First-principles data

DFT (r2SCAN) run on CaIn2P2 in P6_3/mmc finished: lattice thermal conductivity along the most conductive direction at 300 K (BTE, r2SCAN) = 6.31 W/(m·K)
DFT (r2SCAN) run on Ba3MgTaNbO9 in P3m1 finished: formation energy from the elements = -3.3 eV atom⁻¹
DFT (r2SCAN) run on Y2Sc2O in P4/mmm finished: formation energy from the elements = -1.2 eV atom⁻¹
DFT (r2SCAN) run on AgReF6 in P4_2/mcm (remark: the magnetic order is undecided) finished: site magnetic moment (max.) = 0.91 μB, saturation magnetic polarisation Js = 0.00 T, FM stabilisation energy against the most favourable competing order = 0.0 meV per magnetic atom
r²SCAN+rVV10 run on AuCl2 in P-1 finished: formation energy from the elements = -0.4 eV atom⁻¹
r²SCAN+rVV10 run on ZnAl2Si in P4/mmm, (311) surface finished: work function Φ = 4.3 eV
r²SCAN+rVV10 run on TaSb3O7 in P-1 finished: density = 6.81 g cm⁻³, decomposition energy (negative if stable) = 105 meV/atom, cohesive energy per atom = 5.24 eV atom⁻¹
hybrid DFT (HSE06) run on Mg3HgTe4 in P-43m finished: calculated electronic band gap = 1.9 eV
Boltzmann equation in r²SCAN, with O's mass set to 71 run on perovskite YCrO3, temperature: 300, grain: 20, mass of: O, mass: 71.0 (remark: without scattering by spins) finished: orientation-averaged phonon thermal conductivity at 300 K from the Boltzmann transport equation using r²SCAN and a modified mass for one element = 6.91 W/(m·K), phonon thermal conductivity κph in the highest-κ direction at 300 K, from the Boltzmann equation with r2SCAN and a modified mass for one element = 7.09 W/(m·K), lattice thermal conductivity along the least conductive direction at 300 K (BTE, r2SCAN, one element's atomic mass modified) = 6.79 W/(m·K), lattice thermal conductivity anisotropy κ_max/κ_min at 300 K with one element's mass changed (BTE, r2SCAN) = 1.04, isotopically pure average lattice thermal conductivity at 300 K (r2SCAN, BTE, one element's mass changed) = 6.97 W/(m·K), κph,a (300 K, r2SCAN BTE, modified mass for one atomic species) = 7.09 W/(m·K)
r²SCAN+U run on Na4Cu3FeO8 in P2/m finished: average volume per atom = 11 Å3/atom
AMSET (on r²SCAN's bands) run on TeSO5 in P-1 finished: μn (photodiode) = 0.8 cm2/V·s, hole mobility in the photodiode = 0.9 cm2/V·s
hybrid DFT (HSE06) run on beta-LiGaO2 finished: a-axis lattice thermal conductivity at 300 K (BTE, HSE06) = 19.66 W/(m·K), lattice thermal conductivity κb at 300 K from HSE06 BTE calculations = 18.18 W/(m·K), phonon thermal conductivity along c at 300 K from Boltzmann transport calculations with the HSE06 hybrid functional = 20.90 W/(m·K), phonon mean free path at 50% cumulative lattice thermal conductivity at 300 K (BTE, HSE06) = 105.1 nm, orientation-averaged phonon thermal conductivity at 300 K excluding phonon-isotope scattering (BTE with the HSE06 hybrid functional) = 19.96 W/(m·K), HSE06-BTE ratio of four-phonon to total scattering for heat-conducting modes at T = 300 K = 3.5 % [measured: thermal conductivity = 17 W/(m K) (single crystal, 295 K, 3-omega)]